Calculations on PbZnSe2 in P-6m2, No. 187 with optB88-vdW yield a mean atomic volume of 32 A^3/atom.
Calculations on Y2Sc3N5 in R-3m, No. 166 with SevenNet-l3i5 (machine-learned potential) yield a mean atomic volume of 13 A^3/atom.
With DFT-LDA, we obtain for Al2In2BiAs2Sb in Pmm2, No. 25 (uniaxially strained by -1% along [010]) a mean atomic volume of 28 A^3/atom.
With r2SCAN+D3(BJ), we obtain for Ag5PS4I2 in Amm2, No. 38 ((001) biaxial strain, ε = +1%) a mean atomic volume of 24 A^3/atom.
With DFT (PBE), we obtain for Fe2Ni3Cd3Ga2 in Cmcm, No. 63 a mean atomic volume of 15 A^3/atom.
With PET-OMat-S (machine-learned potential), we obtain for phenacite-type Ge3N4 a mean atomic volume of 13 A^3/atom.
Calculations on Ba2CaWS6 in I4/m, No. 87 with DFT (PBEsol) yield a mean atomic volume of 24 A^3/atom.
With DFT (PBE), we obtain for Hf2MoN3 in Immm, No. 71 (at 12 gigapascals) a mean atomic volume of 11 A^3/atom.
Calculations on MgZn2O3 in Cm, No. 8 (uniaxially strained by +1% along [010]) with rigid-ion Morse (force field) yield a mean atomic volume of 12 A^3/atom.
Calculations on Fe7Co4Ni3 in P4mm, No. 99 with DFT (PBEsol) yield a mean atomic volume of 11 A^3/atom.
With CHGNet 0.3.0 (machine-learned potential), we obtain for Li4CoZnIn2 in R3m (+1.6% biaxial strain in the (10-10) plane) a mean atomic volume of 16 A^3/atom.
With RPBE, we obtain for cubic PbTiO3 in Pm-3m (at 12 GPa) a mean atomic volume of 12 A^3/atom. In the lab, PbTiO3 (P4mm) at ambient pressure shows a volume of 12.67 Å³/atom (158 K, diffraction).
With DFT (PBE), we obtain for BaCaTi2O6 in Cm, No. 8 a mean atomic volume of 13 A^3/atom.
Calculations on HfMoN2 in P-6m2, No. 187 with SevenNet-0 (machine-learned potential) yield a mean atomic volume of 11 A^3/atom.
Calculations on Ti3CN2 in P-3m1, No. 164 with MACE-MPA-0 (machine-learned potential) yield a mean atomic volume of 10 A^3/atom.
Calculations on Li2TaNbO6 in R3, No. 146 with DFT (PBEsol) yield a mean atomic volume of 10 A^3/atom.
With DFT (PBEsol), we obtain for TiV2NbO8 in Immm, No. 71 a mean atomic volume of 10 A^3/atom.
Calculations on PtAgIn4 in P4/mmm, No. 123 with SevenNet-l3i5 (machine-learned potential) yield a mean atomic volume of 24 A^3/atom.
With PET-OMAD-S (machine-learned potential), we obtain for AgO in P42/mmc, No. 131 ((001) biaxial strain, ε = +1.6%) a mean atomic volume of 14 A^3/atom. Experimentally, unstrained AgO (C2/c) has a volume of 13.31 Å³/atom (diffraction).
With PBE+D3(BJ), we obtain for TiReSe4 in P-6m2, No. 187 a mean atomic volume of 20 A^3/atom.
With PET-OMAD-S (machine-learned potential), we obtain for W2MoSi6 in C222, No. 21 ((001) biaxial strain, ε = +3%) a mean atomic volume of 14 A^3/atom.
With DFT (PBE), we obtain for PbSnO2Se in P4/mmm, No. 123 a mean atomic volume of 19 A^3/atom.
With PBE+D3(BJ), we obtain for MgB2Br8 in P-3m1, No. 164 (at 4 gigapascals) a mean atomic volume of 23 A^3/atom.
With DFT (PBE), we obtain for MnCo7 in Cmm2, No. 35 (uniaxially strained by +3% along [100]) a mean atomic volume of 11 A^3/atom.
With SevenNet-0+D3(BJ) (machine-learned potential), we obtain for HfTi2SiO8 in C2/m, No. 12 a mean atomic volume of 10 A^3/atom.
With MACE-MPA-0+D3(BJ) (machine-learned potential), we obtain for ScTaO4 in Cmmm, No. 65 ((001) biaxial strain, ε = -0.8%) a mean atomic volume of 12 A^3/atom.
With MACE-MPA-0 (machine-learned potential), we obtain for LuCN in C2/m (remark: doubtful: it relaxed to a cell whose proportions differ from the given one's by over 8%) a mean atomic volume of 13 A^3/atom.
With DFT (PBEsol), we obtain for wurtzite AlSb ((10-10) biaxial strain, ε = -2%) a mean atomic volume of 28 A^3/atom. In experiments on unstrained AlSb (F-43m), the volume is 28.86 Å³/atom (diffraction).
With DFT (PBE), we obtain for monoclinic Nb6C5 a mean atomic volume of 12 A^3/atom. Experimentally, Nb6C5 (C2/m) has a volume of 12.00 Å³/atom (diffraction).
With r2SCAN meta-GGA, we obtain for Ga6O in R-3m, No. 166 a mean atomic volume of 20 A^3/atom.
With DFT (PBEsol), we obtain for CoPt2RuSi4 in Pm, No. 6 (at 4.5 gigapascals) a mean atomic volume of 13 A^3/atom.
Calculations on Ba4MgZnAs4 in I222 (-1.5% biaxial strain in the (001) plane) with PET-OMat-S (machine-learned potential) yield a mean atomic volume of 31 A^3/atom.